Simulation summary

Pr3HfAs2F7 (space group P63/mmc)
functional: r2SCAN meta-GGA
remark: 4f levels left out
calculated Eg: 0.41 eV

GaAlSb2 (space group P-4m2)
functional: r2SCAN+rVV10
crystal density: 4.90 g cm⁻³
signed distance to the hull of all other phases (positive above): 3 meV atom⁻¹
crystal binding energy relative to isolated atoms: 3.30 eV atom⁻¹

LuMg2S3 (space group P-3m1)
functional: r2SCAN+rVV10, for the best-conducting or the mean polarisation
interband onset energy (interband ε₂ = 1, best-conducting or average polarisation): 1.53 eV
ħω_p of the lowest plasmon (most conductive polarisation or polarisation average): 1.54 eV

HfZr3N4 (space group P3m1), (10-10) surface
functional: r2SCAN meta-GGA
surface energy σ: 2.01 J/m^2

fcc Al
functional: r2SCAN, Reuss's bound at 300 K
bulk modulus (Reuss bound) at room temperature calculated with r²SCAN: 85.9 GPa
measured: bulk modulus = 76.9 GPa (face-centred cubic, literature experiment)

ZnNiMnF6 (space group P42nm), temperature: 300
functional: r2SCAN+U
four-phonon contribution to the total scattering rate of heat-carrying phonons at room temperature (BTE, r2SCAN+U): 10.7 %
MFP above which phonons contribute half of κL at room temperature from the Boltzmann transport equation with r²SCAN+U: 17.3 nm

CsAuZn2 (space group R3m)
functional: r2SCAN meta-GGA
formation energy: -0.23 eV atom⁻¹

PtSiS (space group P213), temperature: 300
functional: Boltzmann equation in the hybrid HSE06
average lattice thermal conductivity at room temperature (HSE06): 47.2 W m⁻¹ K⁻¹
LTC in the most thermally resistive direction at room temperature from the phonon Boltzmann equation at the HSE06 level: 47.19 W m⁻¹ K⁻¹
HSE06 Boltzmann-transport lattice thermal conductivity anisotropy (highest/lowest direction) at room temperature: 1.00
average phonon linewidth-to-frequency ratio at room temperature from the Boltzmann transport equation with HSE06: 0.20 %
ratio of coherences' conductivity κC to total lattice thermal conductivity at room temperature (Boltzmann equation, HSE06): 0.13 %

Ni2InGa (space group Pmm2), compare: mixture
functional: RPBE against the same mixture relaxed again
RPBE formation energy with respect to the mixture of competing phases: 34 meV atom⁻¹

Fe2ZnGa5 (space group P42/m)
functional: r2SCAN meta-GGA
average volume per atom: 15.7 A^3/atom

Li2Cd3GeTe3Se2S (space group Cm)
functional: r2SCAN+rVV10
magnetic moment per atom: 0.00 μB/atom

YHF2 (space group Pnma)
functional: r2SCAN meta-GGA
average volume per atom: 11.8 A^3/atom